MACE-MPA-0 (machine-learned potential) gives IrNiPd4 [Amm2] (+1.5% biaxial strain in the (001) plane) an atomic volume of 14.8 A^3/atom.

OFR2 gives GaAl [R-3m] an atomic volume of 16.4 A^3/atom.

r2SCAN predicts that PbCu5 [C2/m] has an atomic volume of 14.1 A^3/atom.

DSH predicts that N [P63/mmc] has a calculated band-gap energy of 14.75 eV. When N2 (Pa-3) is measured, the optical gap is 8.5 eV (film, 6 K, VUV absorption).

PBEsol predicts that Cu3CoSc4 [P4/mmm] has a heat of formation of -0.28 eV/atom.

SevenNet-l3i5 (machine-learned potential) predicts that Al5Ni4Pt [P4/m] has a K0 of 161 GPa.

r2SCAN predicts that Al2Cu2IrPt [Fmm2] has an atomic volume of 14.4 A^3/atom.

HSE06 predicts that GaFeCr2N [P4/mmm] ((001)-plane biaxial strain: +1.2%) has a magnetization M of 1.61 μ_B/atom.

WC gives MgBa2S2Br2 [I4/mmm] ((001)-plane biaxial strain: +1.2%) a strain energy of 2.342 meV per atom and a mean biaxial stress (tension positive) of 1.068 GPa.

optB86b-vdW predicts that GaAlNb6 [Pm-3] has a calculated band-gap energy of 0.00 eV.

MS-PBEl gives SnTaBa2O6 [P4/mmm] an atomic volume of 14.9 A^3/atom.

LDA predicts that Au4NbCd3 [P4/mmm] has an electronic DOS in a window of about ±0.2 eV centered on the Fermi energy of 0.421 states/eV per atom.

HSE06 predicts that Pt8SeS7 [P1] (uniaxial [010] strain of +0.8%) has an atomic volume of 17.4 A^3/atom.

r2SCAN predicts that AgLi2F3 [P-3m1] (under 6 GPa) (remark: doubtful) has a hole effective mass (harmonic mean over directions) of 2.732 mₑ.

PET-MAD-S 1.6 (machine-learned potential) predicts that HgAg3Y4 [P4/mmm] has a VRH shear modulus G of 28.06 GPa, a Young's modulus (Voigt–Reuss–Hill average) of 73.60 GPa, an elastic constant C11 of 93.11 GPa, an elastic constant C12 of 50.54 GPa, an elastic constant C13 of 51.28 GPa and an elastic constant C33 of 93.21 GPa.

HSE06 gives AlAu4Mg3 [I4/mmm] an atomic volume of 17.2 A^3/atom.

HSE06 gives HgLi2SiS3Se [Cm] a heat of formation of -0.92 eV/atom.

PBEsol gives WTiO5 [Pmc21] (uniaxial [100] strain of +0.75%) a unit cell dimension a of 3.406 Å, a unit-cell parameter b of 11.63 Å, a c-axis length of 5.632 Å, a density of 4.639 g/cm3, a mean nearest-neighbour (NN) spacing of 1.791 Å and a minimum distance from O to its nearest neighbors of 1.722 Å.

PBEsol gives In5AlP5As [P3m1] a heat of formation of -0.24 eV/atom.

PBEsol predicts that MgCuAgSiS4 [I-4] has an electron effective mass m* of 0.22 mₑ.

PET-OMAD-S (machine-learned potential) gives In4MgLiSr6 [C2/m] (uniaxial [100] strain of -1%) an atomic volume of 32.7 A^3/atom.

HSE06+D3(BJ) gives SnHf2S4Se2 [P3m1] a strong optical absorption onset E_onset at 10 μm⁻¹ of 2.555 eV, a reflectivity at 589 nm of 28.06 %, a 589 nm refractive index of 3.253, an extinction coefficient k at 589 nm of 0.017, a 193 nm refractive index of 2.504 and an extinction coefficient k at 193 nm of 1.657.

PET-OMat-S (machine-learned potential) gives ZrCaTeO6 [P312] (remark: without LO-TO splitting) an ω_max(Γ) of 647 cm-1.

PBEsol+DMFT gives RbRuF6 [R-3m] a calculated band-gap energy of 1.55 eV.

PBEsol predicts that Ga3Al2As5 [Imm2] has a calculated band-gap energy of 0.97 eV. Measurements on Al0.40Ga0.60As (alloy, F-43m) find a band gap of 1.92 eV (film, 296 K, band-edge photoluminescence peak energy, composition by AES).

PET-OMat-S (machine-learned potential) gives Mn3Nb2Ti [P4/mmm] a VRH shear modulus G of 78.73 GPa, a Young's modulus (Voigt–Reuss–Hill average) of 207.7 GPa, an elastic constant C11 of 357.4 GPa, an elastic constant C12 of 110.4 GPa, an elastic constant C13 of 107.0 GPa and an elastic constant C33 of 358.1 GPa.

BEEF-vdW predicts that GaAl6P4As3 [R3m] has a hole effective mass (harmonic mean over directions) of 0.355 mₑ.

r2SCAN gives CuAgNi4 [Amm2] an atomic volume of 11.9 A^3/atom.

PBEsol gives Ti3La4O12 [R-3] (strained +1.8% in shear between [11-20] and [1-100]) a hole effective mass (harmonic mean over directions) of 1.241 mₑ, a strain energy of 1.113 meV per atom and a tangential stress of 1.639 GPa.

LDA+U predicts that Gd2O3 [P63/mmc] has a highest spin magnetic moment among all atomic sites of 6.855 μ_B.

OFR2 predicts that NiIrMnTa [Pmmm] has a magnetization M of 0.54 μ_B/atom.

Stillinger-Weber (force field) predicts that Zn7HgS6Se2 [P3m1] has a VRH shear modulus G of 28.83 GPa, a Young's modulus (Voigt–Reuss–Hill average) of 77.44 GPa, an elastic constant C11 of 119.0 GPa, an elastic constant C12 of 61.65 GPa, an elastic constant C13 of 61.28 GPa and an elastic constant C33 of 135.2 GPa.